DFT results

With DFT-r2SCAN, we obtain for Fe₄YB (P6/mmm, no. 191) an energy of formation of -0.16 eV/atom. Calculations on NaHF2 (R-3m) with the Bethe-Salpeter equation (on r2SCAN's bands) yield a binding energy of the lowest singlet exciton by the Bethe-Salpeter equation of 2.411 eV, a height of the first bright exciton above the lowest singlet of 147 meV, a separation of the lowest singlet from the first that isn't dark of 147 meV, a total oscillator strength of the first bright exciton of 3.02 per nm³, a best-polarised oscillator strength of the first bright exciton of 9.1 per nm³ and a height of the lowest singlet exciton above the lowest triplet of 264.3 meV. With DFT-HSE06, we obtain for Th₂BaRaO₆ (Pmn2₁, no. 31) a calculated band gap of 5.26 eV. Calculations on Tl8Co3Cl14 (Ima2) with r2SCAN+U+rVV10 yield a density of 5.32 g/cm³ and an energy above competing phases of 18 meV/atom. Calculations on Bi₃CsF₁₀ (Fm-3m, no. 225) with DFT-HSE06 yield a calculated band gap of 5.66 eV. Calculations on Al₄Fe₅ (I4/mmm, no. 139) with DFT-r2SCAN (remark: the magnetic order is undecided) yield a largest atomic moment of 2.70 μB, a magnetisation of 0.00 T, a size of the spin polarisation at Fermi level of 0.0 % and a lead of parallel spins over the best other order of -0.8 meV per magnetic atom. Calculations on Th₃Pr₅S₆ (R-3m, no. 166) with r2SCAN+rVV10 (remark: 4f levels left out) yield a calculated band gap of 0.00 eV. Calculations on MnCaKO₄ (Fdd2, no. 43) (element: K, temperature: 1200, vacancies: 2) with PET-OMat, by classical dynamics (remark: an upper limit) yield a log10 of K's tracer diffusion coefficient (or its upper limit) at 1200 K with 2% of its sites empty, in dynamics under a universal potential of -6.92 cm²/s and a log10 of K's ionic conductivity (or its upper limit) at 1200 K with 2% of its sites empty, in dynamics under a universal potential of -2.81 S/cm. With DFT-r2SCAN, we obtain for Na2OsNbO6 (C2/m) a largest atomic moment of 1.10 μB, a magnetisation of 0.00 T, a size of the spin polarisation at Fermi level of 0.0 % and a lead of parallel spins over the best other order of -190 meV per magnetic atom. With DFT-r2SCAN, we obtain for Bi₂Ba₄O (I4/mmm, no. 139) an energy of formation of -1.70 eV/atom. With r2SCAN+U, we obtain for Mn₇O₈ (P-42m, no. 111) an energy of formation of -1.84 eV/atom. With r2SCAN+U, we obtain for RhFeLaO₆ (P2₁/m, no. 11) a net moment of 0.00 μB/atom. With DFT-HSE06, we obtain for Zr3Pt3Sb4 (I-43d) a calculated least direct gap of 1.39 eV. With DFT-r2SCAN, we obtain for tetragonal PbTiO3 (P4mm) a volume of 13.2 Å³/atom. Measurements on it find a volume of 12.63 Å³/atom (diffraction). Calculations on PdMgF₆ (R-3, no. 148) with DFT-r2SCAN yield a volume of 12.0 Å³/atom. In the lab, it shows a volume of 12.06 Å³/atom (diffraction). With DFT-r2SCAN, we obtain for Ra(N3)2 (C2/m) a density of 4.04 g/cm³ and a cohesive energy of 4.48 eV/atom. Calculations on Ruddlesden-Popper Sr2TiO4 (I4/mmm) with r2SCANh yield a calculated band gap of 3.30 eV. As measured, Sr2TiO4 (I4/mmm) has a band gap of 3.33 eV (Ruddlesden-Popper n=1 layered perovskite, tetragonal, powder, UV-Vis diffuse reflectance). Calculations on AlLu₂B₆ (Pmma, no. 51) with DFT-PBE yield a volume of 10.3 Å³/atom. With DFT-r2SCAN, we obtain for Ti2Fe2Co5Al5 (R-3m) a density of 6.47 g/cm³, an energy above competing phases of 26 meV/atom, a cohesive energy of 4.78 eV/atom and a states at Fermi level of 0.14 per eV per atom. With DFT-r2SCAN, we obtain for NbCrB4 (Cmmm) a bulk modulus of 271 GPa. With r2SCAN+U, we obtain for Mn₂CdO₃ (P-3m1, no. 164) a volume of 11.7 Å³/atom. Calculations on NiMn₂As₃ (R-3c, no. 167) with DFT-r2SCAN yield a net moment of 1.15 μB/atom. With r2SCAN+rVV10, we obtain for Cs2CaMgF6 (Fm-3m) a volume of 16.0 Å³/atom. With r2SCAN+rVV10, we obtain for TlBaBiSnTe5 (P3m1) a density of 6.85 g/cm³, an energy above competing phases of 147 meV/atom, a cohesive energy of 3.13 eV/atom and a states at Fermi level of 0.46 per eV per atom. Calculations on KAuS2 (Pbam) with DFT-r2SCAN yield a shear modulus of 12 GPa and a Young's modulus of 32 GPa. With r2SCAN+U, we obtain for Cr2O3F3 (R3) (remark: the magnetic order is undecided) a net moment of 0.38 μB/atom. With r2SCAN+rVV10, we obtain for AlCr2SeCl7 (Cm) a density of 3.13 g/cm³, an energy above competing phases of 37 meV/atom and a cohesive energy of 3.64 eV/atom. With r2SCAN with spin-orbit coupling in second variation, we obtain for Ir₂RhMn₅ (Cmmm, no. 65) an orbital moment of the most magnetic atom in r2SCAN of 0.031 μB. With PBEsol+DMFT at 600 K, we obtain for CrH (P63/mmc) (kelvin: 600) a magnetic ions' share of the states at the poorer edge of the gap by DMFT, taken as 0 if there is no gap or a wide band sets it of 0.0 %. With r2SCAN+U, we obtain for MnAgSbBr₆ (Pnn2, no. 34) a net moment of 0.00 μB/atom. With r2SCAN+rVV10, we obtain for NaInS2 (P2/m) a net moment of 0.00 μB/atom. Calculations on cubic LuKRb₂F₆ with DFT-r2SCAN yield a density of 4.18 g/cm³, an energy above competing phases of 26 meV/atom and a cohesive energy of 4.71 eV/atom.